{"formula": "rhombohedral BiCu3S3", "sg": "R-3", "case": "under biaxial strain of -1.6% in the (0001) plane", "lab value": "unstrained BiCu3S3 (phase not stated): density 5.9 g/cm³ (synthetic, fused; specific gravity)", "xc": "PBEsol", "a-axis length [Å]": 6.563, "length of lattice vector c [Å]": 19.96, "density [g cm⁻³]": 6.634, "mean nearest-neighbour distance [Å]": 2.380, "shortest bond length from Bi to its first coordination sphere [Å]": 2.816, "first-shell Bi bond distance (max.) [Å]": 2.826}
{"formula": "tetragonal CdMg4O5", "sg": "I-4m2", "case": "under biaxial strain of -0.8% in the (001) plane", "xc": "r2SCAN", "a-axis length [Å]": 3.260, "length of lattice vector c [Å]": 23.71, "density [g cm⁻³]": 3.817, "mean nearest-neighbour distance [Å]": 1.994, "shortest bond length from Mg to its first coordination sphere [Å]": 1.965, "first-shell Mg bond distance (max.) [Å]": 1.980}
{"formula": "trigonal GaAlNP", "sg": "P3m1", "case": "uniaxial strain ∥ [11-20]: -2.4%", "xc": "PBEsol", "a-axis length [Å]": 3.508, "length of lattice vector c [Å]": 5.831, "density [g cm⁻³]": 3.854, "mean nearest-neighbour distance [Å]": 2.025, "shortest bond length from Ga to its first coordination sphere [Å]": 2.070, "first-shell Ga bond distance (max.) [Å]": 2.335}
{"formula": "monoclinic Ti3IrSi4", "sg": "Pm", "case": "under biaxial strain of +0.8% in the (001) plane", "xc": "r2SCAN", "a-axis length [Å]": 4.955, "b-axis lattice constant [Å]": 3.790, "length of lattice vector c [Å]": 6.166, "density [g cm⁻³]": 6.431, "mean nearest-neighbour distance [Å]": 2.492, "shortest bond length from Ir to its first coordination sphere [Å]": 2.495}
{"formula": "HfZrBr3Cl3", "sg": "P31m", "case": "at 1.5 GPa", "xc": "PBE+D3(BJ)", "a-axis length [Å]": 6.352, "length of lattice vector c [Å]": 6.015, "density [g cm⁻³]": 4.865, "mean nearest-neighbour distance [Å]": 2.566, "shortest bond length from Hf to its first coordination sphere [Å]": 2.508, "first-shell Hf bond distance (max.) [Å]": 3.050}
{"formula": "MnP-type NiSi", "case": "under biaxial strain of -1% in the (100) plane", "lab value": "NiSi (Pnma): a = 5.18, b = 3.34, c = 5.62 Å (diffraction, on the paper's own axes); unstrained NiSi (B31 (MnP type), Pnma): density 5.86 g/cm³", "xc": "PBE", "a-axis length [Å]": 5.232, "b-axis lattice constant [Å]": 3.317, "length of lattice vector c [Å]": 5.566, "density [g cm⁻³]": 5.966, "mean nearest-neighbour distance [Å]": 2.285, "shortest bond length from Ni to its first coordination sphere [Å]": 2.285}
{"formula": "orthorhombic WTeO3Se3", "sg": "Cmm2", "xc": "LDA", "a-axis length [Å]": 7.708, "b-axis lattice constant [Å]": 9.520, "length of lattice vector c [Å]": 5.504, "density [g cm⁻³]": 4.903, "mean nearest-neighbour distance [Å]": 2.106, "shortest bond length from W to its first coordination sphere [Å]": 1.717}
{"formula": "hexagonal WPb2", "sg": "P6_222", "case": "P = 1.5 GPa", "xc": "PBE", "a-axis length [Å]": 5.532, "length of lattice vector c [Å]": 7.614, "density [g cm⁻³]": 14.77, "mean nearest-neighbour distance [Å]": 2.986, "shortest bond length from W to its first coordination sphere [Å]": 2.986, "first-shell W bond distance (max.) [Å]": 3.219}
{"formula": "monoclinic AlNbO4", "case": "under biaxial strain of -3% in the (001) plane", "lab value": "AlNbO4 (C2/m): a = 12.156, b = 3.735, c = 6.489 Å (X-ray powder diffraction, on the paper's own axes)", "xc": "PBE", "a-axis length [Å]": 11.88, "b-axis lattice constant [Å]": 3.679, "length of lattice vector c [Å]": 6.668, "density [g cm⁻³]": 4.390, "mean nearest-neighbour distance [Å]": 1.836, "shortest bond length from Al to its first coordination sphere [Å]": 1.807}
{"formula": "NaOH", "sg": "Pbcm", "lab value": "NaOH (Cmcm): density 2.03 g/cm³", "xc": "PBEsol", "a-axis length [Å]": 3.082, "b-axis lattice constant [Å]": 5.983, "length of lattice vector c [Å]": 6.190, "density [g cm⁻³]": 2.327, "mean nearest-neighbour distance [Å]": 1.435}
{"formula": "tetragonal Li2BaTa2O7", "sg": "I4/mmm", "case": "uniaxial strain ∥ [110]: -0.75%", "xc": "r2SCAN", "a-axis length [Å]": 3.982, "length of lattice vector c [Å]": 18.20, "density [g cm⁻³]": 7.195, "mean nearest-neighbour distance [Å]": 2.044, "shortest bond length from Ta to its first coordination sphere [Å]": 1.865, "first-shell Ta bond distance (max.) [Å]": 2.167}
{"formula": "hexagonal Mg3La3TlGa2", "sg": "P-6", "xc": "PBE", "a-axis length [Å]": 7.714, "length of lattice vector c [Å]": 4.696, "density [g cm⁻³]": 5.719, "mean nearest-neighbour distance [Å]": 3.065}